According to HSE, the calcium molybdenum oxide CaMoO4 (I41/amd) has a calculated widest gap near the Fermi level of 5.433 eV and a calculated gap between filled and empty levels of 5.433 eV. As measured, CaMoO4 (I41/a) has a band gap of 3.87 eV (powder, optical band gap).